First-principles data

crystal, symmetry, case, measured, functional, remark, result
Pd-Cu compound PdCu4, C2/m, -, -, EAM (force field), without LO-TO splitting, highest optical phonon frequency at Γ 245 cm-1
PtS, P42/mmc, -0.75% biaxial strain in the (001) plane, unstrained PtS (P42/mmc): volume 18.36 Å³/atom (diffraction), GGA-PBEsol, -, V/N 18.1 A^3/atom
Mn2Co4SiGe, P4/mmm, -, -, GGA-PBEsol, -, net spin moment 1.25 μB per atom
BAl6P2As5, Imm2, +0.5% biaxial strain in the (001) plane, -, HSE06, -, calculated bandgap energy 1.44 eV
In-Y-Ga compound InYGa, P-62m, -, -, r²SCAN+rVV10, -, electronic DOS in a window of about ±0.2 eV centered on the Fermi energy 0.600 states/eV per atom
Ni2CuIn4, R-3m, on the lattice of Ni2AuIn4, -, SevenNet-0 (machine-learned potential), -, bulk elastic modulus 62 GPa
W2S (tungsten sulfide), C2/m, on the lattice of W2Se, -, r²SCAN, -, average nearest-neighbour interatomic distance 2.540 Å; average first-shell bond length around the S site 2.549 Å
Au2AgSn6, C2/m, -, -, LDA, doubtful: it includes the strain energy of another functional's geometry, formation energy per atom -0.04 eV/atom
SbNiF6, R-3, at 6 GPa, -, r²SCAN, -, electronic DOS in a window of about ±0.2 eV centered on the Fermi energy 0.251 states/eV per atom; DOS spin polarization near E_F -80.05 %; largest local spin magnetic moment μ_spin 1.662 μB
Mg2Hg3SeSTe3, C2221, on the lattice of Mg2Cd3SeSTe3, -, r²SCAN+D4, -, hole effective mass (harmonic mean over directions) 0.237 m_0
TiAlO3 (titanium aluminum oxide), Pnma, -, -, MACE-MPA-0 (machine-learned potential), -, V/N 9.1 A^3/atom
CoPt2Ni9, P4/mmm, -1.6% uniaxial strain along [100], -, r²SCAN, -, electronic DOS in a window of about ±0.4 eV centered on the Fermi energy 1.108 states/eV per atom; DOS spin polarization near E_F -71.37 %; largest local spin magnetic moment μ_spin 2.044 μB; elastic strain energy 1.520 meV per atom; σ_uniaxial (tensile > 0) -2.621 GPa
Cr-Al compound Cr4Al11, P-1, -, -, r²SCAN, -, net spin moment 0.33 μB per atom
Mo4NiGaS8, F-43m, -, -, MACE-MPA-0 (machine-learned potential), -, formation energy per atom -0.72 eV/atom
K2NbBr2I4, I4/mmm, -, -, GGA-PBEsol, -, lowest zone-centre optic mode frequency (negative when imaginary) -26.67 cm-1
CoPd2PtGe8 (cobalt palladium platinum germanide), C2, -, -, HSE06, -, calculated bandgap energy 0.00 eV